Simulation summary

Formula; Space group; System; Theory; Remark; Result; expt.
Sr₃Al₂Si₂; Immm, No. 71; on the lattice of Ba3Al2Si2; DFT-r2SCAN; -; "mean distance to the nearest neighbour 2.972 Å; mean distance from the Sr site to its first shell of neighbours 3.563 Å"; -
Zr₂CN; P4/mmm, No. 123; -; DFT-r2SCAN; -; "density of states within about 0.2 eV of the Fermi level 0.237 states/eV per atom; mean Fermi velocity 8.529 10⁵ m/s"; -
3R-CuAlO₂; -; at 12 GPa; PET-OMat-S+D3(BJ) (machine-learned potential); -; volume 9 Å³/atom; CuAlO2 (R-3m) at ambient pressure: volume = 10.04 Å³/atom (diffraction)
fluorite-type NbH₂; -; +2.4% uniaxial strain along [001]; DFT-PBEsol; -; resistivity at 300 K 12 μΩ cm; -
AuGa₂; Fm-3m, No. 225; -; DFT-PBEsol; -; "lattice constant a 6.085 Å; density 9.915 g/cm³; mean distance to the nearest neighbour 2.635 Å; shortest distance from Ga to its first shell of neighbours 2.635 Å; longest distance from Ga to its first shell of neighbours 2.635 Å"; a = 6.07 Å (fluorite type (C1))
TiSiC₂; P-4m2, No. 115; -; PET-MAD-S 1.6 (machine-learned potential); -; "shear modulus (Hill average) 80.82 GPa; Young's modulus (Hill average) 212.2 GPa; elastic constant C11 357.2 GPa; elastic constant C12 71.79 GPa; elastic constant C13 142.1 GPa; elastic constant C33 275.9 GPa"; -
MgGeN2; P3m1; -; DFT (LDA); -; "elastic constant C33 286.7 GPa; elastic constant C44 53.88 GPa; Poisson's ratio (Hill average) 0.282; longitudinal speed of sound in a polycrystal 7.316 km/s; transverse speed of sound in a polycrystal 4.029 km/s; elastic Debye temperature 585.7 K"; -
KLi; Pm-3m; -; DFT-PBEsol; -; volume 44 Å³/atom; -
InAl₂PAs₂; P3m1, No. 156; -0.75% uniaxial strain along [1-100]; DFT-PBEsol; -; "energy relative to the unstrained cell 0.409 meV/atom; uniaxial stress, positive in tension -0.720 GPa"; -
perovskite-type LuRh₃B; -; on the lattice of ScRh3B; DFT-PBEsol; -; resistivity at 300 K 19 μΩ cm; -
CdZnO2; P3m1; -; DFT-PBEsol; -; bulk modulus 116 GPa; -
K₂MgI₄; I4/mmm, No. 139; -; PET-MAD-S 1.6 (machine-learned potential); without LO-TO splitting; highest zone-center phonon 185 cm-1; -
Sr₂ZnN₂; I4/mmm, No. 139; -; PBE+D4; -; volume 19 Å³/atom; volume = 19.24 Å³/atom (diffraction)
ordered CdS₀.₅Te₀.₅; P-4m2, No. 115; -; rev-vdW-DF2; -; hole mass (harmonic mean over directions) 0.132 m_e; -
cassiterite (SnO₂); -; -; GW (G₀W₀@PBE); -; computed band gap 2.2 eV; band gap = 3.6 eV (300 K, optical)
monoclinic ZrO2; P21/c; -; TASK; doubtful; hole mass (harmonic mean over directions) 3.010 m_e; -
ScInAlN₃; P3m1, No. 156; +1% uniaxial strain along [0001]; DFT-PBEsol; -; computed band gap 1.6 eV; -
HfRhCoAl; P4mm; on the lattice of TiRhCoAl; DFT-PBEsol; -; "mean distance to the nearest neighbour 2.522 Å; mean distance from the Hf site to its 14 nearest neighbours 2.762 Å"; -
ZrTiN2; P-6m2; on the lattice of ZrMoN2; MACE-MPA-0 (machine-learned potential); doubtful: it relaxed to a cell whose proportions differ from the given one's by over 8%; lowest optical phonon at the zone centre (negative if imaginary) 174.6 cm⁻¹; -
fcc ScH₂; -; -; DFT-PBEsol; -; bulk modulus 103 GPa; bulk modulus = 114 GPa
B3 BeTe; -; -; DFT-PBEsol; -; "hole mass (harmonic mean over directions) 0.277 m_e; shear modulus (Hill average) 41.32 GPa; Young's modulus (Hill average) 101.2 GPa; elastic constant C11 101.6 GPa; elastic constant C12 40.84 GPa"; BeTe (F-43m): C11 = 89 GPa (film, Raman frequencies of folded acoustic phonons)
beta-HgS; F-43m, No. 216; -; DFT-PBEsol; -; "longitudinal speed of sound in a polycrystal 3.266 km/s; transverse speed of sound in a polycrystal 1.432 km/s; elastic Debye temperature 163.6 K"; "HgS (cinnabar, P3121): longitudinal speed of sound = 2.4 km/s, transverse speed of sound = 1.27 km/s; HgS (phase not stated): Debye temperature = 152 K (calorimetric, extrapolated to 0 K)"
B₂NP; P-4m2, No. 115; +4.5% uniaxial strain along [001]; GFN1-xTB (tight binding); -; volume 9 Å³/atom; -
zinc-blende InP; -; at 6 GPa; DFT-PBEsol; -; "hole mass (harmonic mean over directions) 0.158 m_e; shear modulus (Hill average) 31.07 GPa; Young's modulus (Hill average) 83.92 GPa; elastic constant C11 118.8 GPa; elastic constant C12 80.85 GPa"; "InP (F-43m) at ambient pressure: hole mass = 0.64 m_e, shear modulus = 34 GPa, Young's modulus = 89 GPa; InP (cubic ZnS structure, F-43m) at ambient pressure: C12 = 57.6 GPa; InP (zinc blende, F-43m) at ambient pressure: C11 = 102.2 GPa (300 K)"
ordered Nb₀.₅Ta₀.₅Co₃; P-6m2, No. 187; -; DFT-PBEsol; -; formation energy -0.2 eV/atom; -
LaAgPb₂; P4/nmm, No. 129; on the lattice of LaAgSb2; DFT-PBEsol; -; computed band gap 0.0 eV; -
tetragonal BaWO₄; -; -; PET-OMAD-S (machine-learned potential); -; bulk modulus 60 GPa; bulk modulus = 57 GPa (scheelite, powder x-ray diffraction under pressure)
L12 TiPd₃; Pm-3m, No. 221; -; DFT-PBEsol; -; "density of states within about 0.2 eV of the Fermi level 0.574 states/eV per atom; mean Fermi velocity 2.061 10⁵ m/s; shear modulus (Hill average) 100.3 GPa; Young's modulus (Hill average) 259.4 GPa; elastic constant C11 302.2 GPa; elastic constant C12 161.3 GPa"; -
Al3NP2; P3m1; +1.6% biaxial strain in the (11-20) plane; PBEsol+D3(BJ); -; "energy relative to the unstrained cell 5.564 meV/atom; mean in-plane stress, positive in tension 3.350 GPa"; -
wurtzite InAs; P63mc; -; revPBE; -; volume 31 Å³/atom; InAs (F-43m): volume = 27.79 Å³/atom (diffraction)
ScGaN2; P-4m2; -; DFT-HSE06; -; computed band gap 3.2 eV; -
Ti₂VCN₂; I4mm, No. 107; -; SevenNet-l3i5 (machine-learned potential); without LO-TO splitting; highest zone-center phonon 687 cm-1; -